At the r2SCAN+U level, MgMn2MoO6 (Ibca, No. 73) shows a density of 4.93 g/cc, an E_compound − E_competing phases of 40 meV per atom and an electronic DOS g(EF) of 0.02 per eV per atom. At the r2SCAN+rVV10 level, the (0001) surface of Ti3Sb2S8 (R-3m) shows an E_surf of 0.2 J/m^2. According to r2SCAN, ordered MnSn0.5Ge0.5 (P2_1/m, No. 11) (remark: the magnetic order is undecided) has a net magnetization of 1.6 μB/atom. According to r2SCAN+rVV10, GeWTe3 (P2/m) has a density of 7.37 g/cc, a cohesive energy of 3.91 eV/atom and an electronic DOS g(EF) of 0.163 per eV per atom. According to r2SCAN, NaNbO3 (Cmcm) has a V/N of 12 Å³ per atom. Experimentally, NaNbO3 (Pbcm) has a volume of 11.89 Å³/atom (diffraction). At the r2SCAN level, the (11-20) surface plane of Cs3AgI2 (P-3m1, No. 164) shows a VBM depth below vacuum of 3.6 eV. At the r2SCAN level, dreyerite (bismuth vanadate) shows a V/N of 14 Å³ per atom. As measured, it has a volume of 14.63 Å³/atom (diffraction). At the r2SCAN level, In2RuVO8 (P2/c, No. 13) shows a V/N of 11 Å³ per atom. At the r2SCAN level, Y2Si5 (P2_1/m, No. 11) shows a formation enthalpy of -0.5 eV/atom. According to r2SCAN, CuNiO3 (Cmmm, No. 65) has a G of 59 GPa and an elastic modulus (E) of 163 GPa. According to r2SCAN, CoRh2 (Pnma, No. 62) has a formation enthalpy of 0.0 eV/atom. At the r2SCAN level, LiFe2Pd3Al6 (P4mm, No. 99) shows a largest atomic magnetic moment of 1.46 μ_B, a magnetization of 0.00 T, a magnitude of the spin polarisation P at the Fermi energy of 0.00 % and a magnetic energy difference ΔE = E_other − EFM (lowest-energy other order) of -190 meV per magnetic atom. According to r2SCAN, TaMoCrC (P6_3mc, No. 186) has a V/N of 14 Å³ per atom. At the r2SCAN+rVV10 level, the (211) surface plane of CdSbAs (I2_12_12_1, No. 24) shows an E_surf of 0.6 J/m^2. According to r2SCAN+U, CuNi2PtO5 (P2_1/m, No. 11) (remark: the magnetic order is undecided) has a net magnetization of 0.1 μB/atom. At the r2SCAN level, TaNbPd (P4/nmm, No. 129) shows a bulk modulus of 201 GPa. According to r2SCAN, TaFe2Rh (P3m1) has a density of 11.98 g/cc, an E_compound − E_competing phases of 116 meV per atom, a cohesive energy of 5.84 eV/atom and an electronic DOS g(EF) of 0.78 per eV per atom. According to r2SCAN, calcium selenate (CaSeO4) (Pbcn, No. 60) has a V/N of 13 Å³ per atom. According to r2SCAN, GeIr2O6 (Pbcn, No. 60) has a V/N of 10 Å³ per atom. According to r2SCAN+rVV10, ZrAu2AsP (Pmmn, No. 59) has a formation enthalpy of -0.6 eV/atom. According to r2SCAN, RaAg2Au4 (P-1, No. 2) has a density of 12.83 g/cc, an E_compound − E_competing phases of 23 meV per atom, a cohesive energy of 3.33 eV/atom and an electronic DOS g(EF) of 0.26 per eV per atom. According to r2SCAN, Sr2Lu2O5 (Pbam, No. 55) has a V/N of 15 Å³ per atom. At the r2SCAN+rVV10 level, ThZr2Se3S3 (P31m, No. 157) shows a formation enthalpy of -1.8 eV/atom. At the HSEsol level, RbScCl3 (Pnma, No. 62) shows a largest atomic magnetic moment of 0.66 μ_B, a magnetization of 0.00 T and a magnetic energy difference ΔE = E_other − EFM (lowest-energy other order) of -7 meV per magnetic atom.